Calculated properties

TiNb3Co4 (P4/mmm), +2% biaxial strain in the (001) plane by GGA-PBE => magnetization M 0.7 μ_B/atom
Zr10V3Ge (P63/mmc) by GGA-PBE => magnetization M 0.0 μ_B/atom
V3Mn3Sn2 (Pm), +2% uniaxial strain along [010] by SCAN (remark: doubtful) => magnetization M 0.8 μ_B/atom
Ca3PtCrO6 (C2/c) by PBE+U => magnetization M 0.4 μ_B/atom
MoV3O8 (C2/m), +1.5% biaxial strain in the (001) plane, other dimensions held by GGA-PBEsol => magnetization M 0.4 μ_B/atom
MnZnO2 (P3m1), in the ferromagnetic phase by r²SCAN => magnetization M 1.2 μ_B/atom
La2Co3 (Cmce), (001) plane strained biaxially by +1% by GGA-PBE => magnetization M 0.4 μ_B/atom
MnCl2 (C2/m) by optB86b-vdW => magnetization M 0.0 μ_B/atom
MnGa4 (Im-3m), uniaxial strain ε = -2% along [110] by GGA-PBE => magnetization M 0.0 μ_B/atom
NbMnP (Pnma) by GGA-PBE => magnetization M 0.4 μ_B/atom
Mo2VReS8 (P-6m2) by r²SCAN+rVV10 => magnetization M 0.1 μ_B/atom
RhCo11 (Pmm2) by DFT-LDA => magnetization M 1.5 μ_B/atom
Mn2OSe (R-3m), P = 10 GPa by GGA-PBE => magnetization M 1.9 μ_B/atom
Fe3NiN (Pm-3m) by revPBE => magnetization M 1.7 μ_B/atom [measured: saturation moment per atom 1.43 μB (powder)]
CrHf4NbN6 (P-3m1) by DFT-LDA => magnetization M 0.1 μ_B/atom
PdNi (P-6m2) by DFT-LDA => magnetization M 0.5 μ_B/atom